ZnAuLaAs2 [P3m1], (11-20) facet, 8.6 Å slab / DFT-PBEsol / computed electronic band gap 0.58 eV
Rh4MnLa2Ge3 [P-4m2], neutral Mn antisite on the La site, 30-atom supercell, referenced to the pure elements / DFT-PBEsol (remark: not the ground state) / formation energy 3.76 eV
Zn5MgS3Te3 [P3m1], neutral missing Te atom (site 3 of 3), 36-atom host supercell / DFT-r2SCAN / average nearest-neighbor outward relaxation at the defect site -0.277 angstrom / maximum change in position of a host atom 0.525 angstrom
In3GaP4 [R3m] / DFT-HSE06 / computed widest gap in the density of states around E_F 1.312 eV / computed energy of the lowest unoccupied state relative to the highest occupied state 1.312 eV [experiment: In0.75Ga0.25P (P63mc): band gap 1.6 eV (nanostructure, 10 K, photoluminescence assigned to band-to-band emission)]